crystal	space group	system	theory	remark	result	lab value
NaGaBr4	Pnma	-	r2SCAN+rVV10 and r2SCAN	-	strongest infrared line wavenumber 255 cm^-1; integrated molar absorption coefficient of the strongest IR band 120 km/mol; sum of IR intensities 542 km/mol; highest polar LO phonon frequency 304 cm^-1	-
BaSe3	P-421m	-	r2SCAN and r2SCAN+rVV10	-	electronic dielectric constant 7.26; ionic part of the relative permittivity 6.04; refractive index (RI) 2.70; birefringence 0.054; R (below Eg) 0.210; electronic polarisability 18.2 Å³ per formula unit	-
O3-NaScO2	-	-	r²SCAN	-	sodium phonon band centre 217 cm^-1; scandium phonon band centre 291 cm^-1; oxygen phonon band centre 411 cm^-1	-
trigonal C2 K2 Pd1	P-3m1, No. 164	-	r²SCAN	without LO-TO splitting	highest phonon wavenumber at q = 0 (without LO–TO splitting) 1869 cm^-1	highest zone-centre phonon 1850 cm⁻¹ (powder, Raman)
monoclinic Ba2 Bi2 O2 S3	C2/m, No. 12	-	r2SCAN+rVV10 and r2SCAN	-	strongest infrared line wavenumber 103 cm^-1; integrated molar absorption coefficient of the strongest IR band 1855 km/mol; sum of IR intensities 6799 km/mol; highest polar LO phonon frequency 594 cm^-1	-
monoclinic Ga3 Pd7	C2/m, No. 12	-	r²SCAN	-	unscreened plasma frequency 3.9 eV; ⟨v_F²⟩^(1/2) 0.54 ×10⁶ m/s; logarithmic average phonon frequency ω_log 11 meV; Allen–Dynes root-mean-square phonon frequency ω2 14 meV; electron-phonon coupling constant λ times mean square phonon energy 49 meV²; phonon energy at 50% of the integrated e-ph coupling strength λ 11 meV	-
AgCd2InS4	I-42m	electrons	PBEsol on HSE06 bands	-	multivalley density of states effective mass (300 K) 0.17 m0; band-edge effective density of states at T = 300 K 0.17 ×10¹⁹ per cm³; S (model, 1e18 cm⁻³, 300 K) -230 μV/K; modeled maximum power factor at 300 K 5.0 μW/(cm K²); electronic dielectric constant 5.80; static dielectric constant 9.2	-
rhombohedral Fe1 O12 P3 Ti1 Zn1	R3c, No. 161	-	r2SCAN+U	-	ω_max 1259 cm^-1; frequency of the uppermost LO branch as q → 0 1259 cm^-1; average phonon frequency 487 cm^-1; first-moment Debye temperature 935 K; widest phononic band gap 226 cm^-1; zero-point energy 90.7 meV/atom	-
cubic Ca3 O4 Sr1	Pm-3m, No. 221	-	r²SCAN	-	strontium phonon band centre 176 cm^-1; calcium phonon band centre 218 cm^-1; oxygen phonon band centre 327 cm^-1	-
C14 HfAl2	P6_3/mmc, No. 194	-	r2SCAN + SOC	The undoped crystal's own electrons and holes change the coefficient by 10 μV/K or more up to 10²¹ per cm³ at 300 K, up to 10²¹ at 600 K and up to 10²¹ at 900 K, and the second set's often at heavier doping and lower temperature too. Those values, of which some even have their sign reversed, hang on the overlap, and on giving electrons and holes the same relaxation time. HSE06 gives these bands no gap	intrinsic σ/τ at 300 K 74 ×10¹⁸ per Ω m s; intrinsic σ/τ at 600 K 93 ×10¹⁸ per Ω m s; intrinsic σ/τ at 900 K 110 ×10¹⁸ per Ω m s	-
monoclinic Co1 P2	P2_1/c, No. 14	-	r²SCAN	-	electronic dielectric constant 21.1; ionic part of the relative permittivity 8.42; refractive index (RI) 4.60; birefringence 0.217; R (below Eg) 0.413; electronic polarisability 8.06 Å³ per formula unit	-
monoclinic Cl7 Cs1 Ti2	P2_1/m, No. 11	T/K = 600	r2SCAN+U+rVV10	-	median group velocity of heat-carrying phonons along the direction of lowest thermal conductivity 1.1 km s⁻¹; median relaxation time of heat-carrying phonons along the lowest-κ direction 3.5 ps	-
trigonal Bi2 Pb2 Te5	P-3m1, No. 164	-	r2SCAN+rVV10	-	lead phonon band centre 67 cm^-1; bismuth phonon band centre 66 cm^-1; tellurium phonon band centre 89 cm^-1	-
Ga5P3Se2S	Pmm2	at 300 K	r²SCAN	-	median group velocity of heat-carrying phonons along the direction of lowest thermal conductivity 1.7 km s⁻¹; median relaxation time of heat-carrying phonons along the lowest-κ direction 68 ps	-
tetragonal Cd1 P2 Si1	I-42d, No. 122	-	r²SCAN	-	one-dimensional rms displacement of Cd atoms at 298 K 0.108 Å; one-dimensional rms displacement of Si atoms at 298 K 0.081 Å; one-dimensional rms displacement of P atoms at 298 K 0.086 Å	-
wurtz-stannite Li2CdGeS4	-	T/K = 600	r²SCAN	-	lattice contribution to the thermal conductivity along a within one grain of size 100 nm 1.9 W/m-K; b-axis κph within one 100 nm crystallite 0.99 W/m-K; single-grain lattice thermal conductivity κl (c axis, 100 nm grain) 1.5 W/m-K	-